DFT results

According to DFT-r2SCAN, Ba2NiGe in No. 160 has a computed band-gap energy of 0.00 eV.
According to DFT (LDA), AgHg2InSe4 in I-42m has a formation energy of -0.29 eV atom⁻¹.
According to WC, Ta2V3Mn in R-3m has a DOS near EF (about ±0.2 eV) of 0.471 states/eV per atom.
According to DFT-PBEsol, ZrTaGa in No. 129 (remark: without LO-TO splitting) has a top zone-centre optical mode of 223 cm-1.
According to DFT-PBEsol, TiCu7 in No. 225 (in the unit cell of TiIr7) (remark: doubtful) has a magnetic moment per atom of 0.09 μ_B/atom.
At the SG4 level, HgZn4S2Se3 in No. 160 shows an electron band mass of 0.09 m_0.
According to DFT-PBEsol, MgLaY in No. 107 (applied [110]–[001] shear of +3.38%) has a DOS near EF (about ±0.4 eV) of 1.174 states/eV per atom, an energy relative to the unstrained structure of 4.109 meV/atom and a shear component of the stress tensor of 1.315 GPa.
At the DFT-PBEsol level, Ge4CuSSe4 in No. 160 shows a DOS near EF (about ±0.2 eV) of 0.337 states/eV per atom.
At the BEEF-vdW level, RuLiO3 in No. 47 (in the unit cell of RuAgO3) shows a DOS near EF (about ±0.2 eV) of 0.785 states/eV per atom.
At the DFT-HSE06 level, Mg2ZnCdTi2O8 in No. 44 shows a computed direct band gap of 3.964 eV.
According to DFT (LDA), MoVAl6 in No. 123 has a volume per atom of 14.3 Å³ per atom.
According to DFT-PBEsol, δ-YH2 in Fm-3m has a DOS near EF (about ±0.4 eV) of 0.227 states/eV per atom, an intraband plasma frequency ωp (isotropic average) of 4.638 eV and a product of resistivity and electron mean free path, averaged over directions of 14.81 10⁻¹⁶ Ω m². Measurements on YH2 (Fm-3m) find a plasma energy of 4.45 eV (film, ellipsometry).
According to DFT-PBEsol, In4Bi3Sb in P-43m has a maximum phonon frequency at Γ (simulation cell) of 158.3 cm-1 and an enthalpy of mixing ΔH_mix from the F-43m end members InSb and InBi of 3.444 meV/atom.
At the PBEsol+D3(BJ) level, K2HgSnSe4 in No. 121 (ε_biax = +3% in the (001) plane, all other strains zero) shows an energy relative to the unstrained structure of 8.112 meV/atom and a mean in-plane normal stress in the tension-positive convention of 1.670 GPa.
At the DFT-PBEsol level, merenskyite (palladium ditelluride) shows a volume per atom of 23.9 Å³ per atom. When it is measured, the volume is 23.90 Å³/atom (113 K, diffraction).
According to DFT-PBEsol, CsNa2P in No. 59 has a harmonic average of the effective mass of holes over crystal directions of 1.175 m_0, an isotropic shear modulus μ (Hill approximation) of 8.34 GPa, a VRH Young's modulus of 21.33 GPa, an isotropic Poisson ratio (VRH) of 0.279 and a polycrystalline longitudinal elastic wave velocity vl of 3.111 km s⁻¹.